DFT results

Compound; Symmetry; Theory; Volume per atom [Å^3/atom]; experiment
Mg1 O2 Pb1; P4/nmm, No. 129; PBE; 15.5; -
Ba4 O12 Pb1 Sn1 Zr2; I4/mmm, No. 139; PBEsol; 14.7; -
Cd1 Te4 Zn3; P-43m, No. 215; LDA; 28.4; -
Mg1 Te1; P6422, No. 181; PET-OMAD-S (machine-learned potential); 29.3; Mg1 Te1 (P63mc): volume 33.00 Å³/atom (diffraction)
6H-CdI2; P3m1, No. 156; PBEsol+D3(BJ); 32.7; CdI2 (R-3m): volume 35.47 Å³/atom (diffraction)
Co1 Mn1 O5 Sr2; P4/mmm, No. 123; WC; 12.1; -
Mg1 O2 Zn1; R3m, No. 160; r2SCAN+rVV10; 11.7; -
Ru2 Sc1 Si2 Ta1; Pmn21, No. 31; PET-OMat-S (machine-learned potential); 15.4; -
Ge1 Mg3 O8 Si1 Zn1; P3m1, No. 156; PBEsol; 10.7; -
CoPt2Ni; Pmmm; EAM (force field); 12.8; -
MnP-type NiSi; -; PBE; 12.2; volume 12.09 Å³/atom (diffraction)
Al1 As1 Ga3 P3; R3m, No. 160; PET-MAD-S 1.6 (machine-learned potential); 20.9; -
La1 O14 Sc1 Si4 Y2; C2, No. 5; MACE-MPA-0 (machine-learned potential); 13.4; -
Cd4 S1 Se2 Te1; Pm, No. 6; AM05; 29.1; -
Bi1 Sb1 Se1 Te2; P21/m, No. 11; PBE+D3(BJ); 31.0; -
Ba1 S2; Cmmm, No. 65; PET-MAD-S 1.6 (machine-learned potential); 30.0; Ba1 S2 (C2/c): volume 29.04 Å³/atom (diffraction)